Task: estimate the r2SCANh result for orthorhombic GaTa3O9 [Pmc21, No. 26].
Answer: computed minimum vertical gap between the valence and conduction bands 4.29 eV, density 8.05 g/cm³ and E_hull (compound itself excluded from the hull) 101 meV atom⁻¹

Task: estimate the hybrid DFT (HSE06) result for orthorhombic Gd2ZrO5 [Cmcm, No. 63].
Answer: computed minimum vertical gap between the valence and conduction bands 5.59 eV

Task: estimate the r2SCANh result for rhombohedral Ca3Bi2Te6 [R-3m, No. 166].
Answer: computed minimum vertical gap between the valence and conduction bands 1.71 eV, density 5.73 g/cm³ and E_hull (compound itself excluded from the hull) 15 meV atom⁻¹

Task: estimate the hybrid DFT (HSE06) result for orthorhombic AgCu2AsS4 [Pmn21, No. 31].
Answer: computed minimum vertical gap between the valence and conduction bands 1.55 eV, computed fundamental gap including spin–orbit effects 1.54 eV, density 4.59 g/cm³ and E_hull (compound itself excluded from the hull) -1 meV atom⁻¹

Q: What does hybrid DFT (HSE06) give for chalcopyrite copper thiogallate?
A: The computed minimum vertical gap between the valence and conduction bands is 2.20 eV.
In the lab, CuGaS2 (I-42d) shows a band gap of 2.4 eV (chalcopyrite, 300 K).

Q: What does hybrid DFT (HSE06) give for trigonal SrPdTeO6 [P312, No. 149]?
A: The computed minimum vertical gap between the valence and conduction bands is 3.50 eV.

Task: estimate the DFT (r2SCAN) result for perovskite holmium orthocobaltite (remark: 4f levels left out).
Answer: computed minimum vertical gap between the valence and conduction bands 1.06 eV

Q: What does hybrid DFT (HSE06) give for orthorhombic Y2ZrO5 [Pnma, No. 62]?
A: The computed minimum vertical gap between the valence and conduction bands is 4.70 eV.

Task: estimate the hybrid DFT (HSE06) result for tetragonal ordered CdTe0.5Se0.5 [P-4m2, No. 115].
Answer: computed minimum vertical gap between the valence and conduction bands 1.36 eV

Task: estimate the hybrid DFT (HSE06) result for orthorhombic Mg2GaPN4 [Pmn21, No. 31].
Answer: computed minimum vertical gap between the valence and conduction bands 4.05 eV

Q: What does hybrid DFT (HSE06) give for tetragonal InPS4 [I-4, No. 82]?
A: The computed minimum vertical gap between the valence and conduction bands is 3.68 eV, the computed fundamental gap including spin–orbit effects is 3.58 eV, the density is 2.98 g/cm³ and the E_hull (compound itself excluded from the hull) is -16 meV atom⁻¹.
In the lab, it shows a band gap of 3.44 eV and a density of 3.177 g/cm³ (tetragonal, calculated from X-ray cell).

Q: What does hybrid DFT (HSE06) give for monoclinic LaSiTe3 [P21/c, No. 14]?
A: The computed minimum vertical gap between the valence and conduction bands is 2.31 eV.

Task: estimate the hybrid DFT (HSE06) result for orthorhombic SrCaPb [Pnma, No. 62].
Answer: computed minimum vertical gap between the valence and conduction bands 0.64 eV, computed fundamental gap including spin–orbit effects 0.42 eV, density 5.14 g/cm³ and E_hull (compound itself excluded from the hull) -33 meV atom⁻¹

Q: What does hybrid DFT (HSE06) give for orthorhombic ZnInAsSe [Pmn21, No. 31]?
A: The computed minimum vertical gap between the valence and conduction bands is 1.03 eV.

Q: What does r2SCANh give for orthorhombic calcium diazide (Ca(N3)2) [Fddd, No. 70]?
A: The computed minimum vertical gap between the valence and conduction bands is 4.68 eV, the density is 2.24 g/cm³ and the E_hull (compound itself excluded from the hull) is 106 meV atom⁻¹.
In experiments on it, the density is 2.2 g/cm³.

Task: estimate the r2SCANh result for monoclinic MnVO4 [C2/c, No. 15].
Answer: computed minimum vertical gap between the valence and conduction bands 2.24 eV, density 3.91 g/cm³ and E_hull (compound itself excluded from the hull) -7 meV atom⁻¹